Crystal	Symmetry	System	experiment	Method	Remark	Result
S2Sn	I-42d	-	S2Sn (P-3m1): thermal conductivity 3.45 W/(m K) (nanostructure, 16 nm, in the basal plane, 295 K, microfabricated thermoelectric measurement platform)	PET-OMat-S (machine-learned potential)	doubtful: it relaxed to a cell whose proportions differ from the given one's by over 8%	orientation-averaged phonon thermal conductivity at 300 K 2.009 W/(m K); κ_L perpendicular to c at 300 K 1.914 W/(m K); κ_L along the c axis at 300 K 2.201 W/(m K); isotopically pure lattice thermal conductivity κ_pure at 300 K, averaged over x, y and z 2.030 W/(m K)
cubic BaCl2	Fm-3m	-	-	PET-MAD-S 1.6 (machine-learned potential)	-	orientation-averaged phonon thermal conductivity at 300 K 3.239 W/(m K); isotopically pure lattice thermal conductivity κ_pure at 300 K, averaged over x, y and z 3.272 W/(m K)
half-Heusler HfPdSn	F-43m	-	-	PET-MAD-S 1.6+D3(BJ) (machine-learned potential)	-	orientation-averaged phonon thermal conductivity at 300 K 19.16 W/(m K); isotopically pure lattice thermal conductivity κ_pure at 300 K, averaged over x, y and z 19.81 W/(m K)
GaAl2P2As	P3m1	+1% biaxial strain in the (0001) plane	-	PET-MAD-S 1.6 (machine-learned potential)	-	orientation-averaged phonon thermal conductivity at 300 K 41.16 W/(m K); κ_L perpendicular to c at 300 K 45.15 W/(m K); κ_L along the c axis at 300 K 33.18 W/(m K); isotopically pure lattice thermal conductivity κ_pure at 300 K, averaged over x, y and z 41.76 W/(m K)
Be8SeS7	F-43m	-	-	PBEsol	-	orientation-averaged phonon thermal conductivity at 300 K 74.16 W/(m K); isotopically pure lattice thermal conductivity κ_pure at 300 K, averaged over x, y and z 88.76 W/(m K)
w-BN	P63mc	-	BN (cubic, F-43m): thermal conductivity 6 W/(cm K) (300 K); BN (hexagonal (α-BN), P63/mmc): thermal conductivity 2.9 W/(m K) (along c); BN (hexagonal, P63/mmc): thermal conductivity 390 W/(m K) (in the basal plane, 298 K, bulk)	PET-MAD-S 1.6 (machine-learned potential)	-	orientation-averaged phonon thermal conductivity at 300 K 669.4 W/(m K); κ_L perpendicular to c at 300 K 677.8 W/(m K); κ_L along the c axis at 300 K 652.7 W/(m K); isotopically pure lattice thermal conductivity κ_pure at 300 K, averaged over x, y and z 1191 W/(m K)
Al3PAs2	P3m1	-2% biaxial strain in the (10-10) plane	-	PET-OMat-S+D3(BJ) (machine-learned potential)	-	orientation-averaged phonon thermal conductivity at 300 K 45.85 W/(m K); κ_L perpendicular to c at 300 K 50.59 W/(m K); κ_L along the c axis at 300 K 36.37 W/(m K); isotopically pure lattice thermal conductivity κ_pure at 300 K, averaged over x, y and z 45.85 W/(m K)
Al2As3B	P3m1	[1-100]–[0001] shear strain: +2.4%	-	PET-MAD-S 1.6 (machine-learned potential)	-	orientation-averaged phonon thermal conductivity at 300 K 45.45 W/(m K); κ_L perpendicular to c at 300 K 46.69 W/(m K); κ_L along the c axis at 300 K 42.99 W/(m K); isotopically pure lattice thermal conductivity κ_pure at 300 K, averaged over x, y and z 45.70 W/(m K)
AlIn3N4	P3m1	-	-	PET-MAD-S 1.6 (machine-learned potential)	-	orientation-averaged phonon thermal conductivity at 300 K 54.89 W/(m K); κ_L perpendicular to c at 300 K 61.58 W/(m K); κ_L along the c axis at 300 K 41.50 W/(m K); isotopically pure lattice thermal conductivity κ_pure at 300 K, averaged over x, y and z 55.25 W/(m K)
BGaP2	P-4m2	pressurized to 4.5 GPa	-	PET-OMat-S (machine-learned potential)	-	orientation-averaged phonon thermal conductivity at 300 K 81.25 W/(m K); κ_L perpendicular to c at 300 K 89.42 W/(m K); κ_L along the c axis at 300 K 64.93 W/(m K); isotopically pure lattice thermal conductivity κ_pure at 300 K, averaged over x, y and z 89.59 W/(m K)
zinc-blende CdSe	F-43m	at 3 GPa	CdSe (P63mc) at ambient pressure: thermal conductivity 9 W/(m K) (300 K, approximate)	PET-OMat-S (machine-learned potential)	-	orientation-averaged phonon thermal conductivity at 300 K 8.139 W/(m K); isotopically pure lattice thermal conductivity κ_pure at 300 K, averaged over x, y and z 8.431 W/(m K)
zinc blende AsGa	-	uniaxially strained by -1.5% along [001]	unstrained AsGa (F-43m): thermal conductivity 46 W/(m K) (typical value), thermal conductivity 0.46 W/(cm K) (high resistivity)	PBEsol	-	orientation-averaged phonon thermal conductivity at 300 K 37.05 W/(m K); κ_L perpendicular to c at 300 K 37.11 W/(m K); κ_L along the c axis at 300 K 36.91 W/(m K); isotopically pure lattice thermal conductivity κ_pure at 300 K, averaged over x, y and z 37.82 W/(m K)
layered hexagonal MgMoN2	-	ε_biax = +2% in the (0001) plane	-	PET-MAD-S 1.6 (machine-learned potential)	-	orientation-averaged phonon thermal conductivity at 300 K 39.40 W/(m K); κ_L perpendicular to c at 300 K 47.15 W/(m K); κ_L along the c axis at 300 K 23.89 W/(m K); isotopically pure lattice thermal conductivity κ_pure at 300 K, averaged over x, y and z 47.72 W/(m K)
Al3BP4	P-43m	-	-	PBEsol	-	orientation-averaged phonon thermal conductivity at 300 K 65.08 W/(m K); isotopically pure lattice thermal conductivity κ_pure at 300 K, averaged over x, y and z 65.28 W/(m K)
cubic BaF2	Fm-3m	ε_biax = -3% in the (111) plane	unstrained BaF2 (Fm-3m): thermal conductivity 11.3 W/(m K) (single crystal, 303 K), thermal conductivity 0.109 W/(cm K) (single crystal, 305 K)	PET-OMat-S (machine-learned potential)	-	orientation-averaged phonon thermal conductivity at 300 K 6.617 W/(m K); κ_L perpendicular to c at 300 K 7.026 W/(m K); κ_L along the c axis at 300 K 5.800 W/(m K); isotopically pure lattice thermal conductivity κ_pure at 300 K, averaged over x, y and z 6.634 W/(m K)
Li2N2Zr	P-3m1	uniaxially strained by +1% along [11-20]	-	PET-OMat-S (machine-learned potential)	-	orientation-averaged phonon thermal conductivity at 300 K 9.351 W/(m K); κ_L perpendicular to c at 300 K 11.32 W/(m K); κ_L along the c axis at 300 K 5.417 W/(m K); isotopically pure lattice thermal conductivity κ_pure at 300 K, averaged over x, y and z 9.554 W/(m K)
rutile F2Mg	-	uniaxially strained by -2% along [001]	unstrained F2Mg (P42/mnm): thermal conductivity 14.7 W/(m K) (ceramic, 300 K, hot pressed), thermal conductivity 21 W/(m K) (single crystal, in the basal plane), thermal conductivity 30 W/(m K) (single crystal, along c)	PET-MAD-S 1.6 (machine-learned potential)	-	orientation-averaged phonon thermal conductivity at 300 K 24.21 W/(m K); κ_L perpendicular to c at 300 K 19.49 W/(m K); κ_L along the c axis at 300 K 33.64 W/(m K); isotopically pure lattice thermal conductivity κ_pure at 300 K, averaged over x, y and z 24.60 W/(m K)
MgO	Fm-3m	-	thermal conductivity 36 W/(m K) (filler material)	PET-MAD-S 1.6+D3(BJ) (machine-learned potential)	-	orientation-averaged phonon thermal conductivity at 300 K 61.31 W/(m K); isotopically pure lattice thermal conductivity κ_pure at 300 K, averaged over x, y and z 72.77 W/(m K)
Al2PSb	P-4m2	pressurized to 1 GPa	-	PET-OMAD-S+D3(BJ) (machine-learned potential)	-	orientation-averaged phonon thermal conductivity at 300 K 29.10 W/(m K); κ_L perpendicular to c at 300 K 31.04 W/(m K); κ_L along the c axis at 300 K 25.23 W/(m K); isotopically pure lattice thermal conductivity κ_pure at 300 K, averaged over x, y and z 29.62 W/(m K)
C3Si2Ti	I-4m2	ε_biax = +1% in the (001) plane	-	PET-OMAD-S (machine-learned potential)	-	orientation-averaged phonon thermal conductivity at 300 K 113.0 W/(m K); κ_L perpendicular to c at 300 K 137.8 W/(m K); isotopically pure lattice thermal conductivity κ_pure at 300 K, averaged over x, y and z 125.8 W/(m K)
AlIn2N3	I-4m2	uniaxially strained by +3.6% along [001]	-	PET-OMat-S (machine-learned potential)	-	orientation-averaged phonon thermal conductivity at 300 K 61.84 W/(m K); κ_L perpendicular to c at 300 K 70.94 W/(m K); isotopically pure lattice thermal conductivity κ_pure at 300 K, averaged over x, y and z 62.32 W/(m K)
AsCaRb	P4/nmm	-	-	PET-MAD-S 1.6 (machine-learned potential)	-	orientation-averaged phonon thermal conductivity at 300 K 1.578 W/(m K); κ_L perpendicular to c at 300 K 1.929 W/(m K); κ_L along the c axis at 300 K 0.874 W/(m K); isotopically pure lattice thermal conductivity κ_pure at 300 K, averaged over x, y and z 1.594 W/(m K)
rock salt BaS	-	ε_biax = +1.5% in the (111) plane	-	PET-OMat-S+D3(BJ) (machine-learned potential)	-	orientation-averaged phonon thermal conductivity at 300 K 6.847 W/(m K); κ_L perpendicular to c at 300 K 6.880 W/(m K); κ_L along the c axis at 300 K 6.781 W/(m K); isotopically pure lattice thermal conductivity κ_pure at 300 K, averaged over x, y and z 6.882 W/(m K)
InN3Sc2	Immm	-	-	PET-MAD-S 1.6 (machine-learned potential)	-	orientation-averaged phonon thermal conductivity at 300 K 14.70 W/(m K); isotopically pure lattice thermal conductivity κ_pure at 300 K, averaged over x, y and z 14.72 W/(m K)